compound, symmetry, system, functional, remark, result, experimental value
SnZrS3, Pnma, -, HSE06, -, lattice parameter along the a axis 9.520 angstrom; lattice parameter b 3.730 angstrom; unit-cell parameter c 14.26 angstrom; density 4.017 g/cm^3; average nearest-neighbor distance 2.560 angstrom; minimum nearest-neighbour distance 2.536 angstrom, "a = 9.188, b = 3.717, c = 13.839 Å (295 K, diffraction, on the paper's own axes), density 4.302 g/cm³ (orthorhombic, calculated from X-ray cell)"
As2S5, Fdd2, "Cl substituting for S (next to 2 As), 1 in 30", HSE06, -, calculated highest occupied to lowest unoccupied eigenvalue gap 1.770 eV; total spin moment ms of the cell 1 Bohr magnetons; highest spin moment of any atom 0.389 Bohr magnetons, -
lanthanum molybdenum oxide LaMoO4, "C2/c, no. 15", "(010) face, 5.7 Å film", PBEsol, -, net spin moment 0.2 μB/atom, -
Rh-Ni compound Rh2Ni3, "Immm, no. 71", "(001) face, 19.2 Å film", HSE12s, "doubtful: the cells may be in different spin or electronic states, so their differences needn't come from the stated change", N(E) within ~0.2 eV of EF 0.338 states/eV per atom; spin polarisation near the Fermi level -36.62 %; highest spin moment of any atom 1.442 Bohr magnetons, -
sodium beryllium sulfide Na2BeS2, "C2/c, no. 15", "P_S, 1 in 12", PBEsol, doubtful: it relaxed to a cell whose proportions differ from the given one's by over 8%, total spin moment ms of the cell 1.002 Bohr magnetons; highest spin moment of any atom 0.295 Bohr magnetons, -
LaLuO3, P63/mmc, "(11-20) surface, 7.6 Å film", PBEsol, -, electron affinity (EA) 1.7 eV, -
Ti-Cu compound TiCu4, "Pnma, no. 62", "(001) face, 12.8 Å film", BEEF-vdW, -, workfunction 4.9 eV, -
Hf-Zr-Ag compound HfZr4Ag, "P4/mmm, no. 123", "(110) face, 4.4 Å film", r2SCAN+rVV10, -, workfunction 4.0 eV, -
Y8GaGe3Te4, "R-3m, no. 166", "Sn_Ge, 1 in 6", BEEF-vdW, doubtful: it includes the strain energy of another functional's geometry, energy of substitution 0.7 eV, -
calcium copper nickel arsenide Ca2Cu3NiAs4, "P-4m2, no. 115", "V_As⁰ (site 3 of 3), 30-atom cell", r2SCAN, -, N(E) within ~0.4 eV of EF 0.440 states/eV per atom, -
Ba-Pt-Pd-Ga compound Ba2PtPd3Ga4, "C222, no. 21", "Cd_Pd (5-fold site), 1 in 9", r2SCAN-L, -, N(E) within ~0.4 eV of EF 0.519 states/eV per atom, -
indium gallium aluminum arsenide In3Ga2Al3As8, "Cm, no. 8", "V_Al⁰ (site 3 of 3), 48-atom cell, from the pure elements", LDA, doubtful: it includes the strain energy of another functional's geometry, ΔEf 3.2 eV, -